DFT results

crystal	symmetry	system	method	remark	result	measured
Pd3S4	Fd-3m	neutral Pd interstitial, 56 atoms/cell	AM05	-	density of states within about 0.4 eV of the Fermi level 0.459 states/eV per atom	-
OsTe2	-	film, in (010) orientation,, around 13 angstroms thick, outermost tellurium swapped out for selenium	HSE06	-	calculated band gap 0.77 eV	-
Ag3Ti3S8	R-3m	neutral S vacancy (next to 2 Ag and 2 Ti), 28 atoms/cell	r2SCAN	-	mean outward shift of the defect site's first shell of neighbours 0.293 Å; largest shift of a host atom 0.626 Å	-
delta′-NbN	P6_3/mmc	-	HSE06	-	volume 10.4 Å³/atom	volume 10.55 Å³/atom (diffraction)
Mg4CdTe5	R3m	-	PBEsol	-	lowest optical phonon at the zone centre (negative if imaginary) 21.72 cm⁻¹	-
Al3Cu2Rh	P-3m1	neutral Al on the Rh site, 36 atoms/cell	r2SCAN	-	density of states within about 0.4 eV of the Fermi level 0.241 states/eV per atom	-
Ta2Hf2CN3	P-3m1	-	PET-OMat-S (machine-learned potential)	-	lowest optical phonon at the zone centre (negative if imaginary) 78.46 cm⁻¹	-
MgCd2Se3	C2/m	Bi substituting for Se (next to 5 Cd and 1 Mg), 1 in 18	r2SCAN+rVV10	-	calculated gap between filled and empty levels 0.000 eV	-
SnSi3	Pmmn	(100) surface plane, H-terminated 12.1 Å slab	r2SCAN+rVV10	-	ionization potential 4.78 eV	-
Sn2Ti6O	Fm-3m	(111) surface plane, 4.8 Å thick layer	SevenNet-l3i5 (machine-learned potential)	-	surface energy 1.26 J/m2	-
Al12Mo	Im-3	neutral Al on the Mo site, 52 atoms/cell	optB88-vdW	-	density of states within about 0.4 eV of the Fermi level 0.307 states/eV per atom	-
wurtzite-stannite HgCu2GeS4	-	-	LDA	doubtful: it includes the strain energy of another functional's geometry	formation energy -0.39 eV/atom	-
Sn2HfS2Te3Se	P1	-	rVV10	-	formation energy -0.50 eV/atom	-
SrPO3F	P21/c	-	SevenNet-0 (machine-learned potential)	-	volume 14.3 Å³/atom	-
TaWN	P4/nmm	(100) surface, 7.7 Å film	rev-vdW-DF2	doubtful	density of states within about 0.2 eV of the Fermi level 0.617 states/eV per atom	-
MnCo4Al5	P4/mmm	(110) surface, 4.0 Å film	optPBE-vdW	-	work function 4.78 eV	-